{"formula": "Cd4PbSeTe4", "sg": "Fmmm", "xc": "PBEsol", "V/N [Å³/atom]": 27.3}
{"formula": "Cd2Sn2Bi3Sb", "sg": "C2", "xc": "r²SCAN", "V/N [Å³/atom]": 37.3}
{"formula": "CuDyAs2", "sg": "P4/nmm", "xc": "LDA+U", "V/N [Å³/atom]": 17.4, "measured": "volume = 18.57 Å³/atom (295 K, diffraction)"}
{"formula": "GaHg2AgS4", "sg": "I-42m", "xc": "PBEsol", "V/N [Å³/atom]": 23.2}
{"formula": "In2Y2SeS5", "sg": "Cm", "xc": "PET-MAD-S 1.6+D3(BJ) (machine-learned potential)", "V/N [Å³/atom]": 26.1}
{"formula": "PbSe", "sg": "P6_3/mmc", "xc": "r²SCAN+rVV10", "V/N [Å³/atom]": 29.3, "measured": "PbSe (Fm-3m): volume = 28.67 Å³/atom (298 K, diffraction)"}
{"formula": "Fe2Co", "sg": "Fmmm", "xc": "EAM (force field)", "V/N [Å³/atom]": 11.5}
{"formula": "Mg3Se2S", "sg": "Cm", "xc": "SevenNet-0 (machine-learned potential)", "V/N [Å³/atom]": 25.7}
{"formula": "AlCr4V", "sg": "P4/mmm", "xc": "PBEsol", "V/N [Å³/atom]": 12.0}
{"formula": "InTlNi6Y4Ge8", "sg": "I-42m", "xc": "HSE06", "V/N [Å³/atom]": 17.2}
{"formula": "ZnAg5As", "sg": "P4/mmm", "xc": "HSE12s", "V/N [Å³/atom]": 18.9}
{"formula": "Sn3GeSi2", "sg": "I-4m2", "xc": "r²SCAN+rVV10", "V/N [Å³/atom]": 27.6}
{"formula": "HgP2", "sg": "Pna2_1", "xc": "HSE06", "V/N [Å³/atom]": 23.0}
{"formula": "CdPd6Pt", "sg": "P4/mmm", "xc": "r²SCAN", "V/N [Å³/atom]": 15.5}
{"formula": "Hg2ZnS3", "sg": "P1", "xc": "LDA", "V/N [Å³/atom]": 19.9}
{"formula": "AgRb5As2", "sg": "R-3m", "xc": "r²SCAN+rVV10+SOC", "V/N [Å³/atom]": 35.2}